Calculated properties

Formula; Space group; System; Method; Remark; Result; measured
Zr2N2Te; P-3m1; -; r2SCAN+rVV10; -; K0 145 GPa; -
Ba6Ge5N2; Pmmn; -; r²SCAN; -; atomic volume 29 Å³ per atom; -
sulvanite Cu3VS4; P-43m; -; DD-r2SCANH with spin-orbit coupling; -; theoretical band gap 2.1 eV; band gap = 1.3 eV (infrared absorption edge)
KGdH4; Pnma; -; r²SCAN; -; magnetization M 0.0 μB per atom; -
Ir5Be3Si2; P212121; -; r²SCAN; -; "density ρ 14.25 g/cc; formation energy ΔEcp relative to the most competing phases 162 meV atom⁻¹; cohesive energy per atom 6.23 eV atom⁻¹; D(EF) 0.35 per eV per atom"; -
SrCu2GeSe2S2; P3_121; -; r²SCAN; -; "shear modulus 29 GPa; modulus of elasticity 75 GPa"; -
LaAlGe3O9; R-3; -; DD-r2SCANH with spin-orbit coupling; -; theoretical band gap 5.1 eV; -
Mn4NiBi2; I4/mcm; -; r²SCAN; -; "density ρ 8.58 g/cc; formation energy ΔEcp relative to the most competing phases 7 meV atom⁻¹; cohesive energy per atom 3.26 eV atom⁻¹; D(EF) 0.18 per eV per atom"; -
Ge2Si; P4_2/ncm; -; r2SCAN+rVV10; -; theoretical band gap 0.9 eV; -
W3Al; P4/mmm; (110) surface; the study of adsorption in HSE06+D4 (starting from r2SCAN's structures); -; adsorption energy of hydrogen from HSE06 with the D4 dispersion correction -1.12 eV; -
Cu3Ga3Si5P8S4; P1; -; derived from a search for surface states (r2SCAN); "may differ on a face or cut of like energy; a learned potential puts a cut that couldn't be used 0.08 J/m² lower"; surface-to-bulk band gap ratio (semilocal DFT) 10 %; -
MgHgZn2Te4; I-4; -; r2SCAN+rVV10; -; atomic volume 31 Å³ per atom; -
MoB2S4; P-6; -; HSE06; -; "theoretical lowest direct bandgap 2.22 eV; theoretical band gap with SOC 2.08 eV"; -
Ti2V2WCd3; P4/mmm; -; r²SCAN; -; magnetization M 0.0 μB per atom; -
Cs2In2SiSe6; I4/mcm; (110) slab; r2SCAN+rVV10; -; γ_surf 0.3 J/m^2; -
GeB4O7; P-1; -; r²SCAN; -; "proportion of the equilibrium particle surface occupied by the dominant facet type 67 %; elongation of the Wulff shape 2.85; formation energy of a 5 nm nanoparticle -2.267 eV atom⁻¹"; -
CsPd9Sb4; I4/mcm; ISPIN = 1; r²SCAN; -; "shear modulus 21.9 GPa; modulus of elasticity 61.9 GPa"; -
Ca3YSc8O16; Pm; -; r²SCAN; -; atomic volume 12 Å³ per atom; -
Al4GeO8; P2_1/c; -; r²SCAN; -; "density ρ 4.55 g/cc; formation energy ΔEcp relative to the most competing phases 36 meV atom⁻¹; cohesive energy per atom 6.09 eV atom⁻¹"; Al4GeO8 (phase not stated): density = 3.63 g/cm³
AgPO3; P2_1/c; (101) slab; r²SCAN; -; IP 6.2 eV; -
Sc3O4F; Pnma; interstitial H; derived from HSE06, and from the study of a defect (r2SCAN, against HSE06's band edges); -; energy of formation of singly positively charged hydrogen with the Fermi energy at the hydrogen donor level 1.50 eV; -
SrB12O19; Pmn21; -; r²SCAN; -; formation enthalpy -2.6 eV atom⁻¹; -
Cr3Os2Ag2; I4/mmm; -; r²SCAN; -; "shear modulus 76 GPa; modulus of elasticity 195 GPa"; -
RbBaAu3; Cmcm; -; r²SCAN; -; "density ρ 8.70 g/cc; cohesive energy per atom 3.19 eV atom⁻¹; D(EF) 0.257 per eV per atom"; -